crystal  symmetry  theory  remark  result  expt.
triclinic NiO6Y3  P-1  r2SCAN+U  -  volumetric mass density 5.43 g/cc; formation energy with respect to competing phases 74 meV/atom  -
trigonal BaFe8In4O24V2  P-3m1  r2SCAN+U  -  net magnetic moment μ 0.00 μ_B/atom  -
delafossite CuFeO2  R-3m  r2SCAN+U+rVV10  -  volume 11.3 Å3/atom  volume 11.41 Å³/atom (diffraction)
CrPoI  P-3m1  r2SCAN+rVV10  -  volume 30.5 Å3/atom  -
TiW3Si2  Pmn21  r2SCAN meta-GGA  -  net magnetic moment μ 0.00 μ_B/atom  -
Sr6Ni3O11  Immm  r2SCAN meta-GGA  the magnetic order is undecided  highest magnetic moment on any atom 0.77 Bohr magnetons; spontaneous magnetization 0.10 T; absolute DOS spin polarization at E_F 69 %; magnetic energy difference ΔE = E_other − E_FM (lowest-energy other order) 0.0 meV per magnetic atom  -
Zn3AlAs3  I-4m2  r2SCAN+rVV10  -  volumetric mass density 5.11 g/cc; formation energy with respect to competing phases 15 meV/atom; cohesion energy 2.87 eV per atom  -
FePd3GaAl3  R3m  r2SCAN meta-GGA  -  net magnetic moment μ 0.00 μ_B/atom  -